trigonal ordered Cd0.5Zn0.5S0.5Se0.5 [P3m1, no. 156], -3% (0001) biaxial strain by DFT (PBEsol) -> theoretical band gap 0.2 eV; vs experiment: Cd0.5Zn0.5S0.5Se0.5 (wurtzite, P63mc): band gap = 2.45 eV (film, 300 K, optical transmission)
rhombohedral PbSnO2 [R3m, no. 160], +1.5% (0001) biaxial strain by PET-MAD-S 1.6 (machine-learned potential) -> volume 19 Å³/atom
hexagonal Cr3Pt [P6_3/mmc, no. 194] by DFT (r2SCAN) -> volume 13 Å³/atom; vs experiment: Cr3Pt (Pm-3n): volume = 13.03 Å³/atom (diffraction)
CsNaPdI2Br4 [I-4m2] by DFT (r2SCAN) -> volume 35 Å³/atom